DFT results

Q: What does evGW@r²SCAN give for cotunnite (Cl2Pb) (No. 62)?
A: The calculated direct band gap is 5.924 eV.
In experiments on Cl2Pb (Pnma), the band gap is 4.86 eV (probably a direct gap, at an unstated temperature, from optical spectra, on microcrystals embedded in NaCl).

Q: What does MS2 give for BeAg2HfS4 (I-42m)?
A: The calculated direct band gap is 2.072 eV.

Q: What does HLE17 give for the scandium yttrium aluminum nitride ScYAl2N4 (No. 65) (pressurized to 6 GPa)?
A: The calculated direct band gap is 1.347 eV.

Q: What does B1WC give for the cesium rubidium platinum hydride CsRbPtH4 (No. 119)?
A: The calculated direct band gap is 3.800 eV.

Task: estimate the HSE06+D3(BJ) result for O2Si (No. 164).
Answer: calculated direct band gap 8.852 eV
Experiment gives O2Si (P42/mnm) an optical gap of 8.75 eV (single crystal, 290 K, optical absorption threshold).

Task: estimate the HSEsol result for Al2O7Si2 (No. 227) (lattice parameters set to Sc2Si2O7 values).
Answer: calculated direct band gap 4.931 eV

Task: estimate the CAM-B3LYP result for the potassium copper gold iodide K2CuAuI6 (No. 139).
Answer: calculated direct band gap 3.655 eV

Q: What does HSE give for the calcium titanium oxide Ca3Ti2O7 (No. 36) (-0.75% equibiaxial strain in (001))?
A: The calculated direct band gap is 4.101 eV.
In the lab, unstrained Ca3Ti2O7 (Cmc21) shows a band gap of 3.94 eV (single crystal, 300 K, optical absorption).

Q: What does GGA-PBEsol give for CsRbCa2Bi2 (P4mm)?
A: The calculated direct band gap is 1.128 eV.

Task: estimate the HSE result for ordered CdSn2Se2.5Te0.5 (No. 156) (remark: doubtful).
Answer: calculated direct band gap 0.307 eV

Task: estimate the HSE result for ordered Hg0.375Cd0.625S0.875Se0.125 (No. 156).
Answer: calculated direct band gap 1.167 eV and hole effective mass (harmonic mean over directions) 0.317 m0

Task: estimate the r²SCAN result for zinc-blende BeTe (-0.8% equibiaxial strain in (111)).
Answer: calculated direct band gap 3.905 eV
Measurements on unstrained BeTe (F-43m) find a smallest direct gap of 4.2 eV.